DFT results

Task: estimate the r²SCAN result for LiNbO3-type ZnGeO3.
Answer: volume per atom 9.5 Å³ per atom

Task: estimate the PET-OMAD-S+D3(BJ) (machine-learned potential) result for PbHfBa2O6 (space group P4/mmm) (-2.4% uniaxial deformation along [001]).
Answer: volume per atom 14.5 Å³ per atom

Q: What does rigid-ion Morse (force field) give for Sn2GeSiO8 (space group Pmmm)?
A: The volume per atom is 10.4 Å³ per atom.

Q: What does MACE-MPA-0 (machine-learned potential) give for NbTiMo2N4 (space group Pmmm)?
A: The volume per atom is 10.3 Å³ per atom.

Q: What does MACE-MPA-0 (machine-learned potential) give for Cu5Mn (space group P2/m) (+0.75% uniaxial deformation along [001])?
A: The volume per atom is 12.5 Å³ per atom.

Task: estimate the PET-OMat-S (machine-learned potential) result for double perovskite MoNiSr2O6 (space group I4/m) (remark: not the ground state).
Answer: volume per atom 12.6 Å³ per atom
Experimentally, MoNiSr2O6 (I4/m) has a volume of 12.16 Å³/atom (diffraction).

Task: estimate the r²SCAN result for alpha-SnCsI3 (space group Pm-3m).
Answer: volume per atom 48.7 Å³ per atom
Experiment gives SnCsI3 (Pnma) a volume of 43.59 Å³/atom (300 K, diffraction).

Task: estimate the PBE result for Nb4Li5O8 (space group F-43m) (remark: doubtful: the cells may differ in a second way, such as a distortion that only some of them made, so their differences needn't come from the stated change).
Answer: volume per atom 9.6 Å³ per atom

Task: estimate the GFN1-xTB (tight binding) result for AlGa3N4 (space group Pm) (-1% equibiaxial strain in (001)).
Answer: volume per atom 12.6 Å³ per atom

Q: What does PET-OMat-S (machine-learned potential) give for In5P2As3 (space group Imm2) (+1.5% equibiaxial strain in (010))?
A: The volume per atom is 28.9 Å³ per atom.

Task: estimate the PBE result for half-Heusler BiPdY (space group F-43m).
Answer: volume per atom 25.4 Å³ per atom

Task: estimate the PET-MAD-S 1.6 (machine-learned potential) result for PbHgSeTe (space group R3m).
Answer: volume per atom 38.1 Å³ per atom

Task: estimate the PBE result for Bi2SnPb (space group P3m1) (+1.5% equibiaxial strain in (0001)).
Answer: volume per atom 39.5 Å³ per atom

Task: estimate the PET-MAD-S 1.6 (machine-learned potential) result for LaAlO3 (space group I4/mcm) (+3% uniaxial strain along [001]).
Answer: volume per atom 11.0 Å³ per atom
Experimentally, unstrained LaAlO3 (Pm-3m) has a volume of 11.08 Å³/atom (diffraction).

Q: What does rev-vdW-DF2 give for BN (space group F-43m)?
A: The volume per atom is 5.9 Å³ per atom.
Experimentally, it has a volume of 5.91 Å³/atom (diffraction).

Q: What does PBE give for SnZnO2 (space group Imma)?
A: The volume per atom is 18.7 Å³ per atom.

Task: estimate the MACE-MPA-0 (machine-learned potential) result for Hf4WSi5 (space group R-3m) (at 3 GPa).
Answer: volume per atom 17.8 Å³ per atom

Q: What does PBEsol give for Hf3La2Li2Se10 (space group I4/mmm) (pressure: 4 GPa)?
A: The volume per atom is 22.1 Å³ per atom.

Task: estimate the WC result for MgZnO2 (space group P4/mmm).
Answer: volume per atom 9.6 Å³ per atom

Task: estimate the PBEsol result for Si7C3Ge4 (space group Imm2).
Answer: volume per atom 15.8 Å³ per atom

Task: estimate the PET-MAD-S 1.6 (machine-learned potential) result for Cd2SSe (space group R-3m).
Answer: volume per atom 21.5 Å³ per atom

Task: estimate the PBEsol+D3(BJ) result for HgCs2Cl4 (space group P2_1) (-1.6% equibiaxial strain in (010)) (remark: doubtful: it relaxed to a cell whose proportions differ from the given one's by over 8%).
Answer: volume per atom 30.7 Å³ per atom
When unstrained HgCs2Cl4 (Pnma) is measured, the volume is 35.38 Å³/atom (diffraction).

Task: estimate the PBEsol result for SnSiO4 (space group P2) (pressure: 3 GPa).
Answer: volume per atom 12.9 Å³ per atom

Q: What does r²SCAN give for InBSb2 (space group R3m) (pressure: 1 GPa)?
A: The volume per atom is 25.8 Å³ per atom.